Computed values

Compound  Space group  System  measured  Method  Remark  Result
MgBeGe2P4  I-4  -1% biaxial strain in the (110) plane  -  HSE06  -  c 10.60 angstrom; ρ<sub>calc</sub> 3.239 g cm⁻³; mean nearest-neighbour distance 2.264 angstrom; min. P–1NN distance 2.192 angstrom; maximum first-shell P–neighbour separation r<sub>max</sub> 2.465 angstrom; lattice strain perpendicular to the (110) planes 0.639 %
LiIrTe<sub>2</sub>  #164  -  -  r²SCAN  doubtful: two programs disagree under PBEsol  c 6.014 angstrom
WSi  P4/nmm  -1% uniaxial strain along [100]  -  r²SCAN  -  c 5.590 angstrom; ρ<sub>calc</sub> 12.63 g cm⁻³; mean nearest-neighbour distance 2.563 angstrom; min. Si–1NN distance 2.563 angstrom; maximum first-shell Si–neighbour separation r<sub>max</sub> 3.179 angstrom; ⟨ε<sub>⊥</sub>⟩ 0.293 %
LaYBi<sub>2</sub>  #166  biaxially strained by -1% in the (10-10) plane  -  r²SCAN  -  c 22.23 angstrom; ρ<sub>calc</sub> 7.928 g cm⁻³; mean nearest-neighbour distance 3.203 angstrom; min. La–1NN distance 3.285 angstrom; maximum first-shell La–neighbour separation r<sub>max</sub> 3.297 angstrom; lattice strain perpendicular to the (10-10) planes 0.823 %
ordered AlAs<sub>0.6</sub>Sb<sub>0.4</sub>  #160  -  -  r²SCAN  doubtful: two programs disagree under PBEsol  c 51.01 angstrom
In<sub>3</sub>Al<sub>2</sub>N<sub>3</sub>Sb<sub>2</sub>  #160  -  -  r²SCAN  doubtful: two programs disagree under PBEsol  c 57.44 angstrom
hexagonal beta-CuCNS  -  biaxially strained by +1% in the (10-10) plane  unstrained CuCNS (β, 2H, P63mc): a = 3.856, c = 10.97 Å (single crystal, X-ray diffraction); unstrained CuCNS (phase not stated): density 2843 kg/m³, or 2.843 g/cm³ (298 K)  r²SCAN  -  c 11.02 angstrom; ρ<sub>calc</sub> 2.953 g cm⁻³; mean nearest-neighbour distance 1.472 angstrom; min. Cu–1NN distance 1.891 angstrom; maximum first-shell Cu–neighbour separation r<sub>max</sub> 1.891 angstrom; lattice strain perpendicular to the (10-10) planes -1.170 %
Cs<sub>2</sub>ZrBr<sub>5</sub>I  #107  biaxially strained by +1.6% in the (100) plane  -  r²SCAN  -  c 11.33 angstrom; ρ<sub>calc</sub> 4.116 g cm⁻³; mean nearest-neighbour distance 2.951 angstrom; min. I–1NN distance 2.905 angstrom; maximum first-shell I–neighbour separation r<sub>max</sub> 2.905 angstrom; lattice strain perpendicular to the (100) planes -0.895 %
ordered MgS<sub>0.5</sub>Se<sub>0.5</sub>  #115  biaxially strained by +1% in the (100) plane  -  r²SCAN  -  c 5.845 angstrom; ρ<sub>calc</sub> 2.694 g cm⁻³; mean nearest-neighbour distance 2.496 angstrom; min. S–1NN distance 2.472 angstrom; maximum first-shell S–neighbour separation r<sub>max</sub> 2.482 angstrom; lattice strain perpendicular to the (100) planes -0.847 %
SrNb<sub>2</sub>Pt<sub>2</sub>  #139  -  -  r²SCAN  doubtful  c 11.71 angstrom
FeCu<sub>2</sub>Ga<sub>4</sub>  #139  biaxially strained by -3% in the (100) plane  -  r²SCAN  -  c 11.60 angstrom; ρ<sub>calc</sub> 8.233 g cm⁻³; mean nearest-neighbour distance 2.401 angstrom; min. Ga–1NN distance 2.358 angstrom; maximum first-shell Ga–neighbour separation r<sub>max</sub> 2.836 angstrom; lattice strain perpendicular to the (100) planes 2.111 %
Pb4SSe2Te  R3m  +1.5% biaxial strain in the (11-20) plane  -  HSE06  -  c 43.65 angstrom; ρ<sub>calc</sub> 7.812 g cm⁻³; mean nearest-neighbour distance 2.978 angstrom; min. S–1NN distance 2.876 angstrom; maximum first-shell S–neighbour separation r<sub>max</sub> 3.233 angstrom; lattice strain perpendicular to the (11-20) planes -0.964 %
MgSn<sub>2</sub>WO<sub>6</sub>  #146  -  -  PBEsol  doubtful  c 13.95 angstrom
wurtzite boron monoarsenide  #186  biaxially strained by +0.5% in the (10-10) plane  unstrained BAs (F-43m): density 5.22 g/cm³  r²SCAN  -  c 5.606 angstrom; ρ<sub>calc</sub> 5.151 g cm⁻³; mean nearest-neighbour distance 2.069 angstrom; min. B–1NN distance 2.069 angstrom; maximum first-shell B–neighbour separation r<sub>max</sub> 2.097 angstrom; lattice strain perpendicular to the (10-10) planes -0.108 %
NbBSe  #166  uniaxial strain ε = +0.75% along [1-100]  -  r2SCAN+D3(BJ)  -  c 29.62 angstrom; ρ<sub>calc</sub> 6.726 g cm⁻³; mean nearest-neighbour distance 2.295 angstrom; min. Nb–1NN distance 2.428 angstrom; maximum first-shell Nb–neighbour separation r<sub>max</sub> 2.589 angstrom; ⟨ε<sub>⊥</sub>⟩ -0.140 %
MgLaMn<sub>2</sub>Al  #22  -  -  PBEsol  doubtful  c 10.28 angstrom
LaLuCu2O2Se2  P4mm  +2% biaxial strain in the (100) plane  -  r²SCAN  -  c 8.949 angstrom; ρ<sub>calc</sub> 7.508 g cm⁻³; mean nearest-neighbour distance 2.377 angstrom; min. Lu–1NN distance 2.194 angstrom; maximum first-shell Lu–neighbour separation r<sub>max</sub> 2.236 angstrom; lattice strain perpendicular to the (100) planes -1.160 %
ordered Ca<sub>0.25</sub>Sr<sub>0.75</sub>S  #123  biaxially strained by +3% in the (100) plane  -  r²SCAN  -  c 12.27 angstrom; ρ<sub>calc</sub> 3.234 g cm⁻³; mean nearest-neighbour distance 2.996 angstrom; min. Sr–1NN distance 3.005 angstrom; maximum first-shell Sr–neighbour separation r<sub>max</sub> 3.156 angstrom; lattice strain perpendicular to the (100) planes -1.724 %
ZrNiCuSi2  I-4m2  -2.4% uniaxial strain along [100]  -  r²SCAN  -  c 9.995 angstrom; ρ<sub>calc</sub> 6.525 g cm⁻³; mean nearest-neighbour distance 2.399 angstrom; min. Si–1NN distance 2.280 angstrom; maximum first-shell Si–neighbour separation r<sub>max</sub> 2.311 angstrom; ⟨ε<sub>⊥</sub>⟩ 0.719 %
YScInN<sub>3</sub>  #156  biaxially strained by -1.5% in the (10-10) plane  -  r²SCAN  -  c 7.899 angstrom; ρ<sub>calc</sub> 6.363 g cm⁻³; mean nearest-neighbour distance 2.295 angstrom; min. In–1NN distance 2.307 angstrom; maximum first-shell In–neighbour separation r<sub>max</sub> 2.389 angstrom; lattice strain perpendicular to the (10-10) planes 0.936 %
ordered ZnTe<sub>0.5</sub>Se<sub>0.5</sub>  #8  biaxially strained by +2.4% in the (001) plane  -  PBEsol  doubtful  c 10.72 angstrom; maximum first-shell Se–neighbour separation r<sub>max</sub> 2.651 angstrom
Bi2 Ce1 Li3  P$\bar{3}$m1, trigonal  +0.75% equibiaxial strain in (10$\bar{1}$0)  unstrained Bi2 Ce1 Li3 (P-3m1): a = 4.679, c = 7.478 Å (single crystal, single-crystal X-ray diffraction)  PBEsol  -  c 7.424 angstrom; ρ<sub>calc</sub> 6.885 g cm⁻³; mean nearest-neighbour distance 2.885 angstrom; min. Ce–1NN distance 3.265 angstrom; maximum first-shell Ce–neighbour separation r<sub>max</sub> 3.761 angstrom; lattice strain perpendicular to the (10-10) planes -0.389 %
TiAu<sub>4</sub>  #87  uniaxial strain ε = -1.5% along [100]  unstrained TiAu4 (NiMo4 type, I4/m): c = 4.002 Å  r²SCAN  -  c 4.011 angstrom; ρ<sub>calc</sub> 16.41 g cm⁻³; mean nearest-neighbour distance 2.811 angstrom; min. Au–1NN distance 2.790 angstrom; maximum first-shell Au–neighbour separation r<sub>max</sub> 3.037 angstrom; ⟨ε<sub>⊥</sub>⟩ 0.625 %
KNaZn<sub>2</sub>Sb<sub>2</sub>  #164  -  -  r²SCAN  doubtful: two programs disagree under PBEsol  c 9.713 angstrom